Simulation summary

Q: What does DFT (LDA) give for KCuH3 (Pm-3m) (remark: without LO-TO splitting)?
A: The top zone-centre optical mode is 1063 cm^-1.

Q: What does DFT-PBE give for L10 PdZn?
A: The ρ<sub>0λ</sub> averaged over transport directions is 11.39 10⁻¹⁶ Ω m², the (ρλ)_ab is 15.39 10⁻¹⁶ Ω m², the bulk resistivity × MFP, c direction is 7.495 10⁻¹⁶ Ω m², the Poisson's ratio from the Hill-averaged bulk and shear moduli is 0.340, the isotropic aggregate V<sub>P</sub> is 4.594 km/s and the transverse acoustic velocity v<sub>T</sub> in polycrystalline form is 2.265 km/s.

In the lab, ZnS (P63mc) shows a volume of 19.76 Å³/atom (10-layer polytype, diffraction).
Task: estimate the DFT (LDA) result for 10H-ZnS (P6<sub>3</sub>mc, #186).
Answer: atomic volume 19.0 Å³/atom

Task: estimate the GFN1-xTB (tight binding) result for B2NP (R3m) (+3% biaxial strain in the (0001) plane, other dimensions held) (remark: without LO-TO splitting).
Answer: top zone-centre optical mode 918 cm^-1

Task: estimate the DFT-PBEsol result for SrCaRu<sub>2</sub>O<sub>6</sub> (I-42m, #121) (at a pressure of 4 GPa).
Answer: electronic density of states near the Fermi level (within about 0.2 eV) 0.615 states/eV per atom, spin polarization near the Fermi level -18.52 % and maximum spin magnetic moment on a single atom 0.791 μB

Q: What does DFT-PBE give for IrNi<sub>3</sub>GeSi<sub>3</sub> (Pm, #6)?
A: The average of the 10 shortest interatomic distances from the Ir site is 2.579 Å.

Task: estimate the PET-OMAD-S (machine-learned potential) result for LuTaO<sub>4</sub> (P2/c, #13) (-3% biaxial strain parallel to (001)).
Answer: strain energy 13.87 meV per atom and half-trace of the in-plane stress tensor (compression negative) -6.433 GPa

Task: estimate the MACE-MPA-0 (machine-learned potential) result for La<sub>2</sub>Mn<sub>2</sub>O<sub>3</sub>Se<sub>2</sub> (I4/mmm, #139).
Answer: atomic volume 18.7 Å³/atom

Q: What does PET-OMat-S (machine-learned potential) give for CoPdTe<sub>4</sub> (P2/m, #10)?
A: The atomic volume is 24.4 Å³/atom.

Task: estimate the PBE+D3(BJ) result for InGaS<sub>2</sub> (P-6m2, #187) (+2.25% biaxial strain parallel to (0001)).
Answer: calculated band-gap energy 0.62 eV

Task: estimate the PBE+D3(BJ) result for RePtS4 (P2/m) (remark: without LO-TO splitting).
Answer: top zone-centre optical mode 377 cm^-1

Task: estimate the PET-OMat-S (machine-learned potential) result for Au<sub>3</sub>Sn (Pm-3m, #221).
Answer: elastic stiffness constant C<sub>11</sub> 91.17 GPa, elastic stiffness constant C<sub>12</sub> 80.41 GPa and elastic stiffness constant C<sub>44</sub> -10.88 GPa

Task: estimate the PET-MAD-S 1.6 (machine-learned potential) result for MgZnO2 (P3m1) (+3% biaxial strain in the (0001) plane, other dimensions held).
Answer: strain energy 19.55 meV per atom and half-trace of the in-plane stress tensor (compression negative) 8.316 GPa

Task: estimate the DFT-PBE result for Ta<sub>3</sub>WC<sub>4</sub> (R-3m, #166) (at a pressure of 5 GPa).
Answer: electronic density of states near the Fermi level (within about 0.2 eV) 0.332 states/eV per atom

Q: What does PET-OMat-S (machine-learned potential) give for Ti<sub>4</sub>ZnPbC<sub>2</sub> (P-6m2, #187)?
A: The bulk modulus B is 115 GPa.

Task: estimate the DFT-PBE result for DyFeB3C (Pbam).
Answer: cell length a 5.704 Å, cell length b 11.09 Å and c 3.543 Å

Task: estimate the DFT (r2SCAN) result for BiOBr (Pnma) (+1.5% biaxial strain in the (001) plane).
Answer: low-frequency dielectric constant 28.2

Q: What does rev-vdW-DF2 give for rock salt SiC?
A: The electronic density of states near the Fermi level (within about 0.2 eV) is 0.147 states/eV per atom, the structural energy difference relative to the Pmm2 form is -322.3 meV per atom and the average v<sub>F</sub> is 4.795 10⁵ m/s.

Q: What does PET-OMAD-S (machine-learned potential) give for Al<sub>2</sub>Mo (Fmmm, #69) (remark: without LO-TO splitting)?
A: The top zone-centre optical mode is 323 cm^-1.

Q: What does DFT-PBE give for L12 Pt<sub>3</sub>Ni (+1% biaxial strain parallel to (001))?
A: The net magnetization is 0.00 Bohr magnetons per atom.

Task: estimate the GW (G0W0@PBE) result for OsRuAs<sub>4</sub> (P2/m, #10) (uniaxial ε_[001] = +1.5%, ε<sub>⊥</sub> = 0).
Answer: calculated band-gap energy 0.83 eV

Task: estimate the MACE-MPA-0+D3(BJ) (machine-learned potential) result for HgBr (I4/mmm) (-1.6% uniaxial strain along [100]).
Answer: strain energy 0.187 meV per atom and uniaxial stress (+ tensile, − compressive) -0.120 GPa

Task: estimate the RPBE result for Sc<sub>2</sub>SeTe<sub>2</sub> (P-6m2, #187) (-1% biaxial strain parallel to (0001)) (remark: doubtful).
Answer: electronic density of states near the Fermi level (within about 0.2 eV) 0.046 states/eV per atom

Q: What does PET-MAD-S 1.6 (machine-learned potential) give for Mg<sub>3</sub>S<sub>2</sub>Se (P-3m1, #164) (+1% biaxial strain parallel to (11-20))?
A: The atomic volume is 18.9 Å³/atom.

Task: estimate the DFT (r2SCAN) result for K3Li3PAs (R3m).
Answer: electron effective mass 0.23 m_e

Experimentally, unstrained TiC (Fm-3m) has a volume of 10.13 Å³/atom (diffraction).
Task: estimate the DFT-PBEsol result for TiC (P6<sub>3</sub>/mmc, #194) (-1% biaxial strain parallel to (10-10)).
Answer: atomic volume 11.7 Å³/atom

Measurements on unstrained Au0.5Pt0.5 (alloy) find a band gap of 0 eV (metallic, no gap).
Task: estimate the DFT (r2SCAN) result for PtAu (R-3m) (+1.6% biaxial strain in the (0001) plane).
Answer: calculated band-gap energy 0.00 eV

Task: estimate the DFT (r2SCAN) result for cubic perovskite CdCsF₃.
Answer: atomic volume 18.1 Å³/atom

In experiments on KI (rocksalt, Fm-3m) at ambient pressure, the band gap is 6.0 eV.
Q: What does HSE06@PBE give for KI (Fm-3m) (at 3 GPa)?
A: The calculated band-gap energy is 5.26 eV.

Task: estimate the DFT-PBE result for Zn2AgAl (F-43m) (on the lattice of Li2AgAl).
Answer: calculated band-gap energy 0.00 eV

As measured, unstrained FeB (Pnma) has an ordered moment of 1.1 μB (for Fe, 4 K, magnetisation).
Task: estimate the DFT (r2SCAN) result for β-FeB (Pnma) (+1.6% biaxial strain in the (001) plane).
Answer: electronic density of states near the Fermi level (within about 0.2 eV) 0.597 states/eV per atom, spin polarization near the Fermi level -39.08 % and maximum spin magnetic moment on a single atom 1.993 μB

In experiments on unstrained In3PAs2 (alloy, F-43m), the band gap is 0.7 eV (0 K, transmission edge and photoluminescence).
Q: What does hybrid DFT (HSE06) give for In<sub>3</sub>PAs<sub>2</sub> (Pmm2, #25) (+1% biaxial strain parallel to (001))?
A: The calculated direct gap E<sub>g</sub>,dir is 0.565 eV.